Calculations on hexagonal CdH$_2$O$_2$ with rev-vdW-DF2 yield a theoretical band gap of 1.61 eV. Measurements on CdH2O2 (P-3m1) find a band gap of 4.45 eV (nanostructure, 40 nm, optical absorption).
Calculations on the (110) facet of zinc-blende GaSb (space group F$\bar{4}$3m) (film thickness 4.3 Å) with SCAN yield a theoretical band gap of 0.97 eV. Experiment gives bulk GaSb (ZnS type, F-43m) a band gap of 0.7 eV (298 K).